First-principles data

DFT (PBEsol) gives Tl-2212 (Ba2CaCu2Tl2O8) (at a pressure of 12 GPa) a D(E) averaged from about 0.4 eV below to about 0.4 eV above E_F of 0.155 states/eV per atom.

M06-SX gives ordered PdSe0.5S1.5 (No. 4) ((001) in-plane biaxial strain of -2.4%) a calculated E_gap of 1.69 eV.

HSE06 hybrid DFT predicts that Al2NbVO8 (No. 51) ((001) in-plane biaxial strain of -1.2%) has a calculated E_gap of 4.61 eV.

r2SCAN meta-GGA predicts that InBi2 (No. 191) (under uniaxial strain of +0.8% in the [1-100] direction) (remark: doubtful) has a ⟨v_F⟩ of 10.68 10⁵ m/s.

DFT (PBEsol) predicts that MgHg2S3 (No. 9) has an E_onset (α = 10 μm⁻¹) of 2.158 eV, a reflectance R at λ = 589 nm of 25.83 %, an index of refraction at 589 nm of 2.995, a k at 589 nm of 0.438, an index of refraction at 193 nm of 2.316 and a k at 193 nm of 1.456.

GLLB-SC gives ordered In0.5Ga0.25Al0.25N (No. 44) a harmonic average of the effective mass of holes over crystal directions of 0.804 m_0.

HSEsol+SOC gives SrAu2Ga2 (No. 129) (at a pressure of 3 GPa) a D(E) averaged from about 0.2 eV below to about 0.2 eV above E_F of 0.344 states/eV per atom.

Experiment gives ThN (Fm-3m) a bulk modulus of 175 GPa (high-pressure X-ray diffraction). r2SCAN meta-GGA gives rock-salt thorium nitride (No. 225) a compression modulus of 186 GPa.

r²SCAN+rVV10 gives PdSBr (C2/m) (-1.5% biaxial strain in the (001) plane) a strain energy E_s of 2.937 meV per atom and an avg. in-plane stress (+ = tension) of -1.350 GPa.

DFT (PBEsol) gives Y2FeC (No. 71) (ferromagnetic configuration) a ΔH_f of -0.24 eV/atom.

DFT (PBEsol) gives MnFeNi6 (No. 123) a net magnetic moment μ of 1.22 μB/atom.

DFT (PBEsol) gives Co4Pt3Ni3 (No. 156) a D(E) averaged from about 0.2 eV below to about 0.2 eV above E_F of 1.132 states/eV per atom, a spin polarization around the Fermi energy of -66.12 % and a maximum spin magnetic moment on a single atom of 1.897 μB.

r2SCAN meta-GGA gives SrGeV2O8 (No. 147) a conduction-band effective mass of 2.86 m_0.

DFT (PBEsol) predicts that Tl8Al (No. 139) (remark: without LO-TO splitting) has a highest optical phonon frequency at Γ of 114 1/cm.

TM gives YTiZrIr2 (No. 119) a ΔH_f of -0.64 eV/atom.

GAM gives chalcopyrite copper indium selenide (No. 122) (+1.8% shear, axes [001] and [100]) a strain energy E_s of 0.770 meV per atom and a shearing stress of 0.499 GPa.

MACE-MPA-0 (machine-learned potential) predicts that CeNiCd (No. 189) (remark: without LO-TO splitting) has a highest optical phonon frequency at Γ of 176 1/cm.

LC-ωPBE gives BiAs7Se12 (No. 6) a calculated E_gap of 4.56 eV.

DFT (PBEsol) predicts that Ba5As2OTe (No. 123) has a compression modulus of 37 GPa.

r2SCAN meta-GGA predicts that Cs2IrBr5 (No. 123) has a ΔH_f of -1.30 eV/atom.

SevenNet-l3i5 (machine-learned potential) predicts that PrTiGe (P4/nmm) (+2.4% biaxial strain in the (100) plane) has a strain energy E_s of 7.456 meV per atom and an avg. in-plane stress (+ = tension) of 2.134 GPa.

r2SCAN meta-GGA predicts that Pb4SrTe5 (R-3m) (+1.6% biaxial strain in the (0001) plane, other dimensions held) has a conduction-band effective mass of 0.20 m_0.

PET-OMAD-S (machine-learned potential) gives TiSn2Pt2S10 (No. 156) (remark: doubtful: it includes the strain energy of another functional's geometry) a ΔH_f of -0.61 eV/atom.

r²SCAN+rVV10 gives ordered La2Ni3AuSi0.5Ge3.5 (No. 121) ((001) in-plane biaxial strain of +2%) (remark: doubtful) a strain energy E_s of 6.858 meV per atom.

r2SCAN meta-GGA predicts that WTiSi2C4 (No. 156) (ordered P3m1 structure with 10% unlike-atom pairs) has a D(E) averaged from about 0.4 eV below to about 0.4 eV above E_F of 0.283 states/eV per atom and an E − E(P3m1 order, 20% unlike pairs) of 7.335 meV per atom.

r2SCAN meta-GGA gives LuNi4Cu3O12 (No. 204) a ΔH_f of -1.25 eV/atom.

DFT (PBEsol) predicts that Ta4CoCu3Al4 (Amm2) (at 15 GPa) has a volume of 13.1 A^3/atom.

DFT (PBEsol) gives V4InC2As (No. 187) a ΔH_f of -0.54 eV/atom.

r2SCAN meta-GGA predicts that Fe4CoNi3B4 (No. 38) has a D(E) averaged from about 0.4 eV below to about 0.4 eV above E_F of 0.511 states/eV per atom, a spin polarization around the Fermi energy of -44.51 % and a maximum spin magnetic moment on a single atom of 2.655 μB.

rVV10 predicts that BiCrI6 (C2) has a conduction-band effective mass of 1.32 m_0.

PBEsol+D3(BJ) gives LaSH (No. 187) (at a pressure of 6 GPa) a harmonic average of the effective mass of holes over crystal directions of 0.380 m_0.

EV93 predicts that Fe3Co3Pt2 (Pmm2) has a D(E) averaged from about 0.2 eV below to about 0.2 eV above E_F of 0.831 states/eV per atom, a spin polarization around the Fermi energy of -62.87 % and a maximum spin magnetic moment on a single atom of 2.889 μB.